First-principles data

SnCl2F (I4/mmm), at 6 GPa by HSE06 -> lattice constant a 7.113 Å, lattice constant c 8.366 Å, density 3.274 g/cm³, mean distance to the nearest neighbour 2.207 Å, shortest distance from Cl to its first shell of neighbours 2.376 Å, longest distance from Cl to its first shell of neighbours 2.376 Å
AlNi (C2/m), +3% biaxial strain in the (001) plane by PBEsol -> volume 13 Å³/atom [observed: unstrained AlNi (Pm-3m): volume 11.96 Å³/atom (diffraction)]
Y2Au2ZnHg2 (P-1), P-1 order with 75% unlike pairs by HSE06 (remark: doubtful: a label or description may not fit the structure that was computed) -> density of states within about 0.4 eV of the Fermi level 0.399 states/eV per atom
Ti3SnO8 (P2), +0.75% uniaxial strain along [100] by PET-OMat-S (machine-learned potential) -> energy relative to the unstrained cell 0.324 meV/atom, uniaxial stress, positive in tension 1.279 GPa